Calculated properties

compound & space group & case & method & remark & result & observed \\
\hline
ordered Si0.5Ge0.5 & P3m1, no. 156 & - & PBEsol & - & elastic-constant Debye temperature T_D 439.9 K & - \\
CoNiSnSi & P4mm & - & LDA & without LO-TO splitting & highest Γ-point phonon frequency 352 1/cm & - \\
ordered Ge0.25Si0.75 & Pmc21, no. 26 & applied [001]–[100] shear of +2.25% & PBEsol & without LO-TO splitting & highest Γ-point phonon frequency 487 1/cm & Ge0.25Si0.75 (diamond-type random alloy, Fd-3m): highest zone-centre phonon = 502 cm⁻¹ (film, 300 K, Raman scattering) \\
Na2Zn2CSe & P4mm & - & vdW-DF-cx & doubtful: it includes the strain energy of another functional's geometry & formation energy -0.05 eV atom⁻¹ & - \\
ScIn3O6 & R3, no. 146 & - & PBE & - & electron effective mass 0.26 m_e & - \\
Mo2NbTi & Imm2, no. 44 & - & r²SCAN & - & lattice parameter along the a axis 3.188 Å; unit-cell edge length b 4.451 Å; cell length c 9.203 Å; D_calc 8.462 g/cc; average nearest-neighbour interatomic distance 2.710 Å; shortest Ti nearest-neighbour distance 2.740 Å & - \\
diamond cubic Sn & - & - & r²SCAN & - & theoretical Vickers hardness (H_v, empirical model) 3.816 GPa; polycrystalline longitudinal elastic wave velocity v_l 3.704 km s⁻¹; transverse elastic wave velocity in the polycrystal 2.129 km s⁻¹; elastic-constant Debye temperature T_D 214.5 K & Debye temperature = 210 K (gray); Sn (I41/amd): Vickers hardness = 7.2 kgf/mm² (polycrystal, 99.8% Sn, cast), transverse speed of sound = 1.67 km/s (293 K, isotropic solid); Sn (phase not stated): longitudinal speed of sound = 3.32 km/s (bulk (plate) velocity) \\
TiMoH & Cm & - & PBEsol & - & formation energy -0.19 eV atom⁻¹ & - \\
Au5Eu & P6/mmm, no. 191 & - & MACE-MPA-0 (machine-learned potential) & - & formation energy -0.43 eV atom⁻¹ & - \\
alpha-HgI2 & - & - & PBEsol0 & - & calculated smallest direct gap 2.572 eV & band gap = 2.1 eV (red tetragonal, 300 K) \\
Li8HfO6 & R-3 & +2% biaxial strain in the (0001) plane & HSE06@PBE & - & calculated smallest direct gap 6.887 eV & - \\
GaTe & - & sheet & PBE0@PBE & - & E_vac − E_VBM 6.01 eV & - \\
RbC8 & Fddd & -1.2% uniaxial strain along [010] & revPBE+D3(BJ) & doubtful & average DOS within approximately ±0.4 eV of the Fermi level 0.183 states/eV per atom & - \\
SnHfSe4 & Cmmm, no. 65 & - & r²SCAN & - & formation energy -0.81 eV atom⁻¹ & - \\
TiZrPb2O6 & P4/mmm, no. 123 & - & PBE+rVV10L+U & - & harmonic mean of the directional hole effective masses 0.457 m_e & - \\
W2InCuO8 & C2/c, no. 15 & -2.4% equibiaxial strain in (100) & PBEsol & doubtful & electron effective mass 1.00 m_e & - \\
LiAlZr2O6 & P4/mmm & - & PBE & - & lattice parameter along the a axis 4.056 Å; cell length c 8.185 Å; D_calc 3.852 g/cc; average nearest-neighbour interatomic distance 2.178 Å & - \\
Zn3Cd3MgO7 & Cm, no. 8 & +1.6% uniaxial strain parallel to [001] & revPBE+D3 & - & electron effective mass 0.13 m_e & - \\
LaPt3B & P6/mmm & +1.6% biaxial strain in the (0001) plane & r²SCAN & - & out-of-plane strain ε_⊥ for the (0001) orientation -3.003 % & - \\
Fe6PtPd & P4/mmm & +2.4% shear strain between [100] and [001] & PBEsol & - & average nearest-neighbour interatomic distance 2.565 Å; shortest Pt nearest-neighbour distance 2.568 Å; maximum distance from Pt to its first-shell neighbors 2.630 Å & - \\
Cu2GaVSe4 & I-4 & on the lattice of Cu2GaAlSe4 & PBEsol & - & max. atomic spin moment m_s 1.844 Bohr magnetons & - \\
MoWGe2Si2 & C2/m, no. 12 & +1.5% equibiaxial strain in (010) & PET-OMAD-S (machine-learned potential) & - & energy difference ΔE with respect to the unstrained lattice 8.136 meV atom⁻¹; mean in-plane stress σ_∥ (positive = tensile) 5.983 GPa & - \\
Sn2ZnMnO6 & R3, no. 146 & - & PBE & - & V/N 12.2 Å³/atom & - \\
VSeTe & - & nanosheet, +1% in-plane biaxial strain & r²SCAN & - & total magnetic moment per atom 0.33 Bohr magnetons per atom & - \\
ordered Ga0.25Al0.75N & P3m1, no. 156 & at the lattice parameters of InAl3N4 & GW (G0W0@PBEsol) & - & calculated smallest direct gap 3.806 eV & Ga0.25Al0.75N (alloy, wurtzite, P63mc): band gap = 5.25 eV (film, 300 K, deep-UV photoluminescence) \\
AlGaO3 & Cm, no. 8 & at p = 3 GPa & MACE-MPA-0 (machine-learned potential) & - & V/N 10.1 Å³/atom & - \\
ordered CsCl0.5Br0.5 & P4/mmm, no. 123 & +3.6% equibiaxial strain in (001) & PET-OMAD-S (machine-learned potential) & - & V/N 37.8 Å³/atom & - \\
Mo2WNbSe8 & Imm2, no. 44 & -1.5% equibiaxial strain in (010) & PBE+D3(BJ) & - & V/N 19.6 Å³/atom & - \\
Cs2O & R-3m, no. 166 & -1% equibiaxial strain in (0001) & PET-OMat-S (machine-learned potential) & - & V/N 38.6 Å³/atom & unstrained Cs2O (R-3m): volume = 33.10 Å³/atom (diffraction) \\
Pd2Pt & P-3m1, no. 164 & - & AM05 & - & V/N 14.5 Å³/atom & - \\
Hf2NbVN4 & C2/m & +1.6% uniaxial strain along [010], other dimensions held & PBEsol & - & total magnetic moment per atom 0.06 Bohr magnetons per atom & - \\
Cr5HfCN5 & P3m1, no. 156 & - & MACE-MPA-0 (machine-learned potential) & - & V/N 8.9 Å³/atom & - \\